tetradymite-type Sb2SeTe2 [R-3m] (+2.25% biaxial strain in the (0001) plane) was studied in r²SCAN+D3(BJ), where its volume equals 31 Å³ per atom. In experiments on unstrained Sb2SeTe2 (R-3m), the volume is 30.32 Å³/atom (302 K, diffraction).
SrInBi [P63/mmc] was studied in DFT (PBE), where its volume equals 34 Å³ per atom.
A 2D form of CrTe2 (chromium ditelluride) (uniaxial strain of +4% in the sheet plane, transverse to the shortest primitive vector) was studied in DFT (PBEsol) (remark: doubtful), where its strain energy per atom equals 6.017 meV atom⁻¹.
rock-salt zirconium nitride was studied in optB88-vdW, where its density of states within about 0.2 eV of the Fermi energy equals 0.344 states/eV per atom and its mean magnitude of the group velocity on the Fermi surface equals 9.933 10⁵ m/s.
Within PET-OMat-S (machine-learned potential), CrNbC2 [#123] is found to have a bulk modulus B of 210 GPa.
A 2D form of GeSe (germanium selenide) was studied in DFT-LDA, where its calculated minimum vertical band gap equals 0.817 eV.
Within MACE-MPA-0 (machine-learned potential), NbV2Si6 [#21] is found to have a min. optical phonon freq. at Γ (imag. as negative) of 178.8 cm-1.
TiMoRu2 [#123] was studied in DFT (PBE), where its density of states within about 0.2 eV of the Fermi energy equals 0.787 states/eV per atom and its mean magnitude of the group velocity on the Fermi surface equals 4.240 10⁵ m/s.